With HSE06, we obtain for CaMn$_{2}$O$_{3}$ (Immm) a largest local spin magnetic moment μ$_{spin}$ of 4.575 Bohr magnetons.
Calculations on Na$_{2}$ZnBr$_{2}$I$_{2}$ (P1) with PBEsol yield a compression modulus of 7 GPa.
With MACE-MPA-0 (machine-learned potential), we obtain for Mg3Pd4Hg2 (P-3m1) (remark: without LO-TO splitting) a highest Γ-point phonon frequency of 244 1/cm.
Calculations on manganese ditelluride (R$\bar{3}$m) ((0001) in-plane biaxial strain of -0.8%) with PBEsol+DMFT yield a largest persistent d-electron local moment in the paramagnet of 3.038 Bohr magnetons and a largest instantaneous d-shell magnetic moment of 3.285 Bohr magnetons.
With PET-OMAD-S (machine-learned potential), we obtain for Hf$_{3}$TiBi$_{2}$As$_{2}$ (P3m1) a V/N of 21.3 Å³ per atom.
Calculations on CsKMoOF5 (Imm2) (+2% biaxial strain in the (010) plane) with PBEsol yield a largest local spin magnetic moment μ$_{spin}$ of 0.850 Bohr magnetons, a strain energy E$_{s}$ of -0.008 meV atom⁻¹ and a mean biaxial stress (tension positive) of 0.309 GPa.
With vdW-DF3-opt2, we obtain for Al4BN4Sb (R3m) a theoretical E$_{g}$ of 0.00 eV.
With MACE-MPA-0 (machine-learned potential), we obtain for TaWB (P4/mbm) a V/N of 13.0 Å³ per atom.
With HSE06, we obtain for CaVCrB$_{6}$ (Imm2) a theoretical E$_{g}$ of 0.00 eV.
Calculations on ScZn$_{3}$AlO$_{6}$ (R3m) (at p = 4.5 GPa) with GW (G0W0 from r2SCAN) yield a theoretical smallest direct gap of 4.259 eV.
With optB88-vdW, we obtain for La6As2SbBi3 (C2/m) a D(E) averaged from about 0.4 eV below to about 0.4 eV above E$_{F}$ of 0.215 states/eV per atom.
With MACE-MPA-0 (machine-learned potential), we obtain for YSc$_{2}$GaC (P4/mmm) (with the lattice vectors of YSc$_{2}$AlC) a compression modulus of 90 GPa.
Calculations on Rb$_{3}$RhH$_{6}$ (Fm$\bar{3}$m) with HSE06 yield a ΔE$_{f}$ of -0.38 eV per atom.
With r2SCAN+rVV10, we obtain for HfPtS$_{4}$ (P2/m) an electron band mass of 0.44 m_0.
Calculations on Ga$_{3}$Al$_{5}$As$_{8}$ (Cm) with r2SCAN yield a lattice parameter a of 13.90 Å, a b-axis lattice constant of 8.024 Å, a lattice parameter c of 6.949 Å, a crystal density of 4.289 g/cm^3, a mean nearest-neighbour distance of 2.455 Å and a conventional-cell β of 109.5 deg.
With LDA, we obtain for KBrI$_{6}$ (C2/m) an electron band mass of 0.21 m_0.
Measurements on unstrained CeN (Fm-3m) find a band gap of 0 eV (a metal, no gap). With PBEsol, we obtain for cerium mononitride (Fm$\bar{3}$m) ((111) in-plane biaxial strain of +1%) a theoretical E$_{g}$ of 0.00 eV.
Calculations on Ba2ScFeO6 (P4/mmm) (spins up-up-down) with BEEF-vdW yield a largest local spin magnetic moment μ$_{spin}$ of 2.537 Bohr magnetons.
With HSE06, we obtain for TiWMoCo (Imm2) (-0.5% uniaxial deformation along [010]) (remark: doubtful) a strain energy E$_{s}$ of 0.336 meV atom⁻¹ and a uniaxial stress (tension positive) of -1.298 GPa.
With PBEsol, we obtain for MgHgS$_{2}$ (Cm) a V/N of 23.9 Å³ per atom.
Calculations on C$_{5}$H$_{9}$I$_{4}$Hg$_{2}$NO$_{2}$ (P1) with r2SCAN+D3(BJ) (remark: doubtful) yield a m$_{h}$* (harmonic average over directions) of 1.338 m_0.
Calculations on LaZnGeI (R$\bar{3}$m) with HSE06+D3 yield a V/N of 29.5 Å³ per atom.
With r2SCAN+D3(BJ), we obtain for monoclinic L-histidine (C$_{6}$H$_{9}$N$_{3}$O$_{2}$) an electron band mass of 3.73 m_0.
With PBEsol+D3(BJ), we obtain for C2H2N6O4 (P21/c) (at 2 GPa) (remark: doubtful) a m$_{h}$* (harmonic average over directions) of 5.681 m_0.
With PBEsol, we obtain for PbSi$_{3}$C$_{2}$Ge$_{2}$ (P$\bar{4}$m2) (with the lattice vectors of SnSi$_{3}$C$_{2}$Ge$_{2}$) a D(E) averaged from about 0.2 eV below to about 0.2 eV above E$_{F}$ of 0.180 states/eV per atom.
Experimentally, unstrained CaAl2O4 (P21/c) has a volume of 12.73 Å³/atom (diffraction). With PET-OMat-S (machine-learned potential), we obtain for calcium ferrite-type CaAl$_{2}$O$_{4}$ ((001) in-plane biaxial strain of -3%) a V/N of 9.3 Å³ per atom.
With r2SCAN+rVV10, we obtain for CrTiCl5 (Immm) a theoretical E$_{g}$ of 0.00 eV.
With r2SCAN+rVV10, we obtain for Sn$_{2}$AlTaO$_{6}$ (R$\bar{3}$) a crystal density of 5.918 g/cm^3, a mean nearest-neighbour distance of 1.959 Å, a lattice parameter a of 5.051 Å, a lattice parameter c of 41.26 Å and a ⟨d⟩ from the Sn site to its 3 NNs of 2.138 Å.
Calculations on GaBiV$_{2}$O$_{8}$ (P$\bar{1}$) with r2SCAN yield a V/N of 11.7 Å³ per atom.
With PBEsol, we obtain for TaCoNi$_{2}$ (P4/mmm) a Debye temperature from elastic constants of 464.6 K.
Calculations on SnPtS$_{4}$ (P2/c) with PBEsol yield an electron band mass of 0.45 m_0.
Calculations on CaTiAs$_{2}$O$_{8}$ (C2/m) with sX-LDA yield a theoretical E$_{g}$ of 3.89 eV.